DFT results

Calculations on an ordered Ta0.5Nb0.5C(11-20) slab (P-6m2, hexagonal) (7.6 Å thick film) with PBE yield a WF of 3.82 eV.
Calculations on FeNi3 (Fm-3m, cubic) with MEAM (force field) yield a mean atomic volume of 11.3 Å3/atom. Experimentally, FeNi3 (Pm-3m) has a volume of 11.14 Å³/atom (diffraction).
Calculations on a sheet of InGaSe2 (P-3m1) (1 layer) with HSE06@PBE (remark: doubtful) yield an EA of 4.15 eV.
Calculations on a platinum-on-rhodium substitution (12-fold site) in Rh3Si2 (P-3m1, trigonal) (1-in-18 replacement) with PBEsol yield a ΔE_sub of 0.18 eV.
Calculations on a neutral palladium monovacancy (8-fold site) in Pd6AlBBi (P-6, hexagonal) (27-site supercell) with r²SCAN yield a maximum atomic displacement in the host lattice of 0.115 Å.
With LDA, we obtain for a phosphorus-on-selenium substitution in Tl3VSe4 (I-43m, cubic) (1-in-16 replacement) a total spin moment per cell of 1 μ_B and a largest on-site spin moment of 0.351 μ_B.
Calculations on a BaSiN2(001) slab (Cmce, orthorhombic) (3.8 Å thick film) with HSE06@PBE yield a calculated energy band gap of 2.31 eV. When bulk BaSiN2 (Cmce) is measured, the band gap is 4.1 eV (powder, diffuse reflectance).
Calculations on a neutral indium monovacancy (site 1 of 3) in ordered In0.75Ga0.25Se (P3m1, trigonal) (32-atom supercell, referenced to the pure elements) with PBE+D3(BJ) yield an energy of formation of 2.54 eV.
Calculations on ordered Ta0.75Nb0.25AsP (Cm, monoclinic) with PBEsol yield a ΔEf of -0.64 eV per atom.
Calculations on neutral tantalum on the niobium site in ordered TiTa0.5Nb0.5C2 (R3m, rhombohedral) (32-atom supercell, referenced to the pure elements) with LDA (remark: doubtful: it includes the strain energy of another functional's geometry) yield an energy of formation of -0.11 eV.
With LDA, we obtain for an arsenic-on-selenium substitution (next to 1 Bi and 2 Sb) in a sheet of BiSbSe2Te (1-in-8 replacement) (remark: doubtful) a total spin moment per cell of 0.016 μ_B and a largest on-site spin moment of 0.002 μ_B.
With PBEsol, we obtain for an ordered Ga0.5Al0.5N(11-20) slab (P3m1, trigonal) (6.3 Å thick film) a surface energy per unit area of 2.12 J/m2.